Calculated properties

When Cd$_3$Se$_2$Te(10$\bar{1}$0) surface (space group P6$_3$mc, No. 186) (film thickness 7.6 Å) is calculated with r²SCAN, the electron affinity χ is 4.12 eV.
When a 2D slab of Pt2SeSTe2 is calculated with GGA-PBE, the average electron effective mass is 1.58 m₀.
When the (100) surface of Nb5V2 (space group C2/m) (13.9 Å film) is calculated with r²SCAN (remark: doubtful: it includes the strain energy of another functional's geometry), the E$_{surf}$ is 2.29 J/m^2.
When Al$_4$CuPt (space group I422, No. 97) is calculated with PET-OMat-S (machine-learned potential), the heat of formation is -0.43 eV per atom.
When TiSiC$_2$(11$\bar{2}$0) surface (space group R3m, No. 160) (film thickness 4.8 Å) is calculated with LDA, the electron affinity χ is 4.09 eV.
When AlTaTiC (space group P6$_3$mc, No. 186) is calculated with GGA-PBE, the heat of formation is -0.70 eV per atom.
We ran MACE-MPA-0 (machine-learned potential) on a neutral Cu vacancy in SrCaCu2O4 (space group P4/mmm) (32-atom cell, from the pure elements) and found that its E$_{form}$ is 1.03 eV.
When rutile GeO$_2$ is calculated with HSE06, the calculated lowest direct band-gap energy E$_{dir}$ is 3.031 eV. When it is measured, the band gap is 4.68 eV (rutile, 10 K, optical absorption).
We ran PBE+D3(BJ) on chalcopyrite MgSiN$_2$(110) surface (film thickness 9.8 Å) (remark: doubtful: it includes the strain energy of another functional's geometry) and found that its E$_{surf}$ is 2.47 J/m^2.
We ran GGA-PBEsol on rock salt SnSe(001) surface (film thickness 17.8 Å) and found that its average distance from each atom to its closest neighbor is 2.797 angstrom, its film thickness t from the outermost nuclear positions is 14.79 angstrom and its minimum nearest-neighbour distance is 2.762 angstrom.
When the (11-20) surface of CuPt-ordered GaAlAs2 (space group R3m) (4.0 Å film) is calculated with revPBE+D3(BJ), the electron affinity χ is 3.39 eV.
We ran MACE-MPA-0 (machine-learned potential) on ThPt3 (space group P63/mmc) and found that its K$_0$ is 177 GPa.
When a nanosheet of β-GaSe (space group P6$_3$/mmc, No. 194) (4-layer-thick film) is calculated with PBE+D3(BJ), the calculated lowest direct band-gap energy E$_{dir}$ is 1.175 eV. In experiments on bulk GaSe (P63/mmc), the smallest direct gap is 1.97 eV (powder, diffuse reflectance).
We ran GGA-PBEsol on Hf$_3$S$_4$ (space group C2/m, No. 12) and found that its heat of formation is -1.57 eV per atom.
We ran PET-OMAD-S (machine-learned potential) on MoSi$_3$C$_4$ (space group P3m1, No. 156) and found that its G$_{VRH}$ is 113.7 GPa, its polycrystalline Young's modulus (Hill) is 289.6 GPa, its elastic modulus C$_{11}$ is 383.2 GPa, its elastic modulus C$_{12}$ is 127.4 GPa, its elastic modulus C$_{13}$ is 107.7 GPa and its elastic modulus C$_{33}$ is 472.6 GPa.
When a (110) thin film of SnO$_2$ (approximately 7 Å thick, with Hf on the outermost Sn sites) is calculated with GGA-PBE, the IP is 6.06 eV.
We ran r²SCAN on GaAl4PSb4 (space group R3m) and found that its calculated lowest direct band-gap energy E$_{dir}$ is 0.490 eV.
When Sr4Sb4BiP3 (space group I4mm) is calculated with MACE-MPA-0 (machine-learned potential), the maximum zone-centre vibrational frequency of the computational cell is 328.3 cm⁻¹.
When neutral S$_\text{i}$ in rock salt MgS (space group Fm$\bar{3}$m, No. 225) (in the magnesium-rich limit, using a cell of 32 atoms) is calculated with PET-MAD-S 1.6 (machine-learned potential) (remark: doubtful: the cell, or its vacuum, may be too small for this result), the E$_{form}$ is 6.16 eV.
When ZnCdSe$_2$(11$\bar{2}$0) surface (space group R3m, No. 160) (film thickness 8.3 Å) is calculated with GGA-PBEsol, the electron affinity χ is 4.14 eV.
We ran GGA-PBE on BaSn (space group Cmcm) and found that its heat of formation is -0.71 eV per atom.
When a sheet of α-GeSe (space group Pnma) (1 layer) is calculated with HSE03, the calculated band gap E$_g$ is 1.44 eV. Measurements on GeSe (Pnma) find a band gap of 1.26 eV (nanostructure, 4 layers, diffuse reflectance).
We ran GGA-PBEsol on CdO(001) surface (space group P4$_2$/mnm, No. 136) (film thickness 3.6 Å) and found that its electron affinity χ is 4.76 eV.
When Se$_\text{Te}$ in InMo$_3$Te$_3$ (space group P6$_3$/m, No. 176) (8.33% Se doping) is calculated with AM05, the calculated energy separation between the highest filled and lowest empty states is 0.000 eV.